[r2SCAN] Y4Ni17Ru3 in P-62m: shear modulus = 77 GPa, tensile modulus = 199 GPa
[optB86b-vdW] In5O5(OH)Cl4 in No. 36: volume = 17.7 Å3/atom
[HSE06] dimolybdenum nitride (Mo2N) in No. 194: calculated E_gap = 0.00 eV [observed: Mo2N (phase not stated): band gap 0 eV (a metal, no gap)]
[r2SCAN] Ba2Ac3AsS4 in No. 139: crystallographic density D_x = 6.20 g/cm³, energy of cohesion = 5.19 eV/atom, N(E_F) = 0.315 per eV per atom
[r2SCAN+U+rVV10] Ni(NO3)2 in I41/a: formation enthalpy = -0.52 eV/atom [observed: Ni(NO3)2 (phase not stated): formation enthalpy -99.2 kcal/mol (298 K)]
[r2SCAN+rVV10] ZnGaSbTe in Pmn21: volume = 28.3 Å3/atom
[r2SCAN] Ca3TeO6 in P21/c, (011) surface: E_surf = 1.30 J/m^2
[r2SCAN] BaLa9Al2N8 in No. 99: γ (most stable face and termination) = 0.61 J/m^2, Φ (lowest-energy face, lowest-energy termination) = 2.10 eV
[HSE06] Li2MgSnSe4 in No. 39: calculated E_gap = 2.65 eV [observed: Li2MgSnSe4 (orthorhombic diamond-like, Pmn21): band gap 2.62 eV (powder, 300 K, UV-vis-NIR diffuse reflectance)]
[r2SCAN+rVV10] CdIn2ZrS6 in No. 141: crystallographic density D_x = 4.38 g/cm³, formation energy with respect to competing phases = 58 meV atom⁻¹, energy of cohesion = 4.16 eV/atom
[HSE06] NbNiP in Pnma: calculated E_gap = 0.00 eV
[r2SCAN] HfNb2O7(100) surface in No. 205, on: cation: adsorption energy E_ads of H2O on a surface metal or metalloid cation = -1.36 eV, adsorption energy E_ads of NH3 on a surface metal or metalloid cation = -1.40 eV, H2O adsorption energy minus NH3 adsorption energy on a metal/metalloid cation = 0.03 eV